First-principles data

PET-OMat-S (machine-learned potential) predicts that Cu2Ta in I4/mmm, #139 has a G_H of 54.31 GPa, a modulus of elasticity (Hill average) of 145.7 GPa, a Γ-point frequency of the computational cell's topmost phonon branch of 209.0 cm-1, a Voigt-Reuss-Hill Poisson ratio ν_VRH of 0.341, a polycrystalline P-wave velocity of 4.301 km/s and an isotropic aggregate V_S of 2.113 km/s.
WC gives FRbSnTe2 in P21/m, #11 a V/N of 31 Å³ per atom.
PBEsol+DMFT predicts that Pd2Sb2YZr in P-3m1, #164 has a largest persistent d-electron local moment in the paramagnet of 0.000 μ_B, a largest equal-time local magnetic moment of any d shell of 0.701 μ_B and a m*/m_band of 1.006.
MACE-MPA-0 (machine-learned potential) predicts that O4Sc2Zn in R3m, #160 (remark: without LO-TO splitting) has a highest optical phonon frequency at Γ of 608 cm-1.
WC predicts that In2AlAs3 in P-3m1 (remark: doubtful) has a DOS near E_F (about ±0.2 eV) of 0.489 states/eV per atom.
HSEsol predicts that rutile VO2 in P42/mnm (+1.5% biaxial strain in the (110) plane) (remark: doubtful: the result may have an error that comes from the set-up or the analysis; without LO-TO splitting) has a highest optical phonon frequency at Γ of 779 cm-1. Experimentally, unstrained VO2 (low-temperature phase, P21/c) has a highest zone-centre phonon of 710 cm⁻¹ (infrared-active, E perpendicular to a_m, infrared spectroscopy).
DFT-r2SCAN predicts that CuNi3 in I4/mmm, #139 has a crystallographic density D_x of 9.290 g/cm3, an average nearest-neighbour interatomic distance of 2.471 Å, a cell parameter a of 3.506 Å, a cell parameter along the c axis of 6.967 Å and a ⟨d_NN⟩ (Ni site, 12-fold coordination) of 2.474 Å.
MACE-MPA-0+D3(BJ) (machine-learned potential) gives Ba3NiO4 in R-3c a lowest optical-branch frequency at the BZ center (negative for an imaginary mode) of 46.24 cm-1.
PET-MAD-S 1.6 (machine-learned potential) predicts that Ba2MgCd3Ge4 in C222 has a lowest optical-branch frequency at the BZ center (negative for an imaginary mode) of 32.49 cm-1.
optB88-vdW gives Al2C2Nb3Zr in P3m1, #156 a V/N of 15 Å³ per atom.
DFT-r2SCAN gives HfGe4SiN8 in R3m a lowest optical-branch frequency at the BZ center (negative for an imaginary mode) of 86.55 cm-1, an average lattice thermal conductivity at 300 K of 8.203 W/m·K, an in-plane (⊥ c) lattice thermal conductivity at 300 K of 7.442 W/m·K, a c-axis lattice thermal conductivity at 300 K of 9.724 W/m·K and an average lattice thermal conductivity of the isotopically pure crystal at 300 K of 8.344 W/m·K.
DFT-PBEsol gives Ti2Mg in C2/m (remark: doubtful: the average over energy may be far from the value at the Fermi level itself, and can even change the other way) a DOS near E_F (about ±0.4 eV) of 0.753 states/eV per atom.
SevenNet-l3i5 (machine-learned potential) gives ordered Sn0.6Ge0.2Si0.2 in R3m, #160 a lowest optical-branch frequency at the BZ center (negative for an imaginary mode) of 25.55 cm-1.
DFT-r2SCAN predicts that Al3Ge3Ni4Pt2 in I4/mmm, #139 has a ΔH_f of -0.4 eV atom⁻¹.
DFT-PBEsol predicts that monoclinic Ga2O3 has a V/N of 11 Å³ per atom. In the lab, Ga2O3 (C2/m) shows a volume of 10.44 Å³/atom (273 K, diffraction).
DFT-PBEsol gives BAl4Sb5 in Cm a polycrystalline P-wave velocity of 4.785 km/s, an isotropic aggregate V_S of 2.707 km/s and a Debye temperature derived from elastic moduli of 300.1 K.
DFT-HSE06 predicts that Pt5Ta in Cmmm, #65 has a ΔH_f of -0.7 eV atom⁻¹.
DFT-r2SCAN predicts that Cd2MgS3 in P3m1, #156 (-2% biaxial strain in the (0001) plane) (remark: without LO-TO splitting) has a highest optical phonon frequency at Γ of 387 cm-1.
PET-OMat-S (machine-learned potential) predicts that GaPt2Zn in I4/mmm, #139 has a G_H of 47.57 GPa, a modulus of elasticity (Hill average) of 130.7 GPa, a second-order elastic constant C11 of 217.8 GPa, a second-order elastic constant C12 of 166.4 GPa, a second-order elastic constant C13 of 142.2 GPa and a second-order elastic constant C33 of 218.7 GPa.
GFN1-xTB (tight binding) gives O2Ti in Pna21, #33 (+2% uniaxial strain along [010]) a strain energy per atom of 0.898 meV atom⁻¹ and an applied uniaxial stress (σ > 0 for tension) of 0.697 GPa.
DFT (LDA) predicts that PbSnSSe in P2/m has a lowest optical-branch frequency at the BZ center (negative for an imaginary mode) of 22.87 cm-1.
DFT-PBEsol predicts that CdRh2Sn in Fm-3m, #225 (remark: without LO-TO splitting) has a highest optical phonon frequency at Γ of 184 cm-1.
DFT (LDA) predicts that NiSiZn in Pmmm, #47 (on the lattice of NiZnGa) has a DOS near E_F (about ±0.2 eV) of 0.450 states/eV per atom, a mean carrier speed at the Fermi energy of 6.249 10⁵ m/s and a maximum spin magnetic moment on a single atom of 0.000 μ_B.
OFR2 gives Pt3Mg2Cu in P-3m1 a DOS near E_F (about ±0.2 eV) of 0.485 states/eV per atom.
DFT-HSE06 predicts that Hf2N in R-3m (remark: doubtful: it includes the strain energy of another functional's geometry) has a ΔH_f of -1.2 eV atom⁻¹.
vdW-DF-C09 predicts that FeO3Y in R-3c, #167 (on the lattice of LaFeO3) has a DOS near E_F (about ±0.2 eV) of 0.664 states/eV per atom, a spin polarization near the Fermi level of -55.20 % and a maximum spin magnetic moment on a single atom of 3.453 μ_B.
DFT-HSE06 predicts that GaInN3Sc in P3m1, #156 (+1.5% uniaxial strain along [0001], other dimensions held) has a calculated band gap of 2.7 eV.
DFT-PBEsol predicts that Ge2NiPdSi2 in R-3m, #166 has a V/N of 16 Å³ per atom.
PET-OMat-S (machine-learned potential) predicts that Au3Bi2SbSn6 in C2/m, #12 has a ΔH_f of -0.1 eV atom⁻¹.
DFT-PBEsol gives chalcopyrite AgGaSe2 (+2.4% uniaxial strain along [110]) (remark: without LO-TO splitting) a highest optical phonon frequency at Γ of 238 cm-1. When unstrained AgGaSe2 (I-42d) is measured, the highest zone-centre phonon is 252.1 cm⁻¹ (polarised infrared spectroscopy).
DFT-PBEsol predicts that TiTaCu2 in P-6m2 has a V/N of 14 Å³ per atom.
DFT-r2SCAN predicts that Ag3FO4S in P-43m, #215 (-1% uniaxial strain along [110]) has a lowest optical-branch frequency at the BZ center (negative for an imaginary mode) of 26.74 cm-1.